Simulation summary

| Formula | Symmetry | System | expt. | Method | Remark | Result |
|---|---|---|---|---|---|---|
| potassium tetraperoxotantalate (K3Ta(O2)4) | I-42m | - | - | G0W0 with the Bethe-Salpeter equation (from r²SCAN) | estimated for the indirect exciton, with the direct one at 4.01 eV | calculated optical gap by G0W0 and the Bethe-Salpeter equation 3.84 eV |
| Cs2V2HBr5 | Ama2 | - | - | r2SCAN | - | density 4.14 g/cm³; energy above competing phases 46 meV/atom; cohesive energy 3.42 eV/atom |
| GdTa3C4 | R-3m | - | - | r2SCAN | - | energy of formation -0.62 eV per atom |
| (H3O)Co2F7·2H2O | Cm | - | - | r²SCAN+rVV10 | - | energy of formation -1.61 eV per atom |
| CsNb2Cl7 | Fdd2 | - | - | r²SCAN+rVV10 | - | largest altermagnetic splitting 0.16 eV; mean altermagnetic splitting 0.031 eV; lead of the best altermagnetic order over the best other 0.0 meV per magnetic atom |
| Cs2Te | Pnma | - | band gap 3.3 eV | HSE06 | - | calculated least direct gap 2.65 eV |
| LiSr2NI2 | P-3m1 | - | - | r2SCAN | - | volume 26.8 Å³ per atom |
| monoclinic RhBi2 | - | - | - | PBE | - | energy of formation -0.18 eV per atom |
| La4CoO8 | Cmmm | - | - | r²SCAN+U | the magnetic order is undecided | net moment 0.08 μB per atom |
| AgAs2O6 | C2/m | - | - | r2SCAN | - | volume 11.0 Å³ per atom |
| Li3Fe2O5 | P1 | - | - | r²SCAN+U | - | volume 8.8 Å³ per atom |
| barium nickelate (BaNiO3) | P63mc | - | volume 13.20 Å³/atom (diffraction) | PBE | - | volume 13.7 Å³ per atom |
| NbWMo | Fmm2 | - | - | r2SCAN | - | density 12.57 g/cm³; cohesive energy 6.74 eV/atom; states at Fermi level 0.48 per eV per atom |
| Hf8Ni2Al9 | P-6m2 | - | - | r2SCAN | - | net moment 0.00 μB per atom |
| HoVRu5Ge2 | P4/mmm | - | - | PBE | - | shear modulus 88 GPa; Young's modulus 227 GPa |
| K2MnIrO6 | Fm-3m | - | - | r2SCAN | - | energy of formation -1.40 eV per atom |
| Sc3Ni6SiB2 | R-3m | - | - | r2SCAN | - | energy above competing phases 20 meV/atom |
| Ir2Cu | P-6m2 | - | - | r2SCAN | - | shear modulus 137 GPa; Young's modulus 354 GPa |
| Li2AlGe | F-43m | - | - | r2SCAN | - | density 2.94 g/cm³; cohesive energy 2.78 eV/atom; states at Fermi level 0.58 per eV per atom |
| cubic perovskite potassium calcium fluoride | - | - | KCaF3 (Pnma): band gap 10.86 eV | HSE06 | - | calculated least direct gap 8.48 eV |
| Hf3P | I-4 | - | - | r2SCAN | - | calculated band gap 0.00 eV |
| simple hexagonal germanium | - | - | - | r2SCAN | - | net moment 0.00 μB per atom |
| Pb2Au4SeS3 | P21 | - | - | r²SCAN+rVV10 | - | net moment 0.00 μB per atom |
| samarium nitride (SmN) | Fm-3m | (100)-oriented surface | - | r²SCAN+rVV10 | - | surface energy 1.18 J/m² |
| pyroxene-type BiGaO3 | - | - | - | PBE | - | calculated band gap 1.90 eV |
| iron(III) niobate (FeNbO4) | I41md | - | - | r²SCAN+rVV10 | - | density 5.35 g/cm³; energy above competing phases 31 meV/atom; cohesive energy 6.25 eV/atom |
| magnesium nitride chloride (Mg2NCl) | P63/mmc | - | - | r2SCAN | - | net moment 0.00 μB per atom |
| NaSrFe2O6 | P4/mmm | - | - | r2SCAN | - | net moment 0.76 μB per atom |
| Ba2Sr2Ni3O9 | C2 | - | - | r2SCAN | - | net moment 0.00 μB per atom |
| KFe2S2 | I4/mmm | - | - | r²SCAN+rVV10 | - | largest atomic moment 2.95 μB; magnetisation 0.00 T; lead of parallel spins over the best other order -76 meV per magnetic atom |
| ZnMnCl4 | Cmcm | - | - | r²SCAN+U+rVV10 | - | spin polarisation of a current along its best direction 0.0 %; largest altermagnetic splitting 0.00 eV; mean altermagnetic splitting 0.000 eV; lead of the best altermagnetic order over the best other -0.6 meV per magnetic atom |
| K2BaTe2 | P-3m1 | - | - | r2SCAN | - | energy of formation -1.54 eV per atom |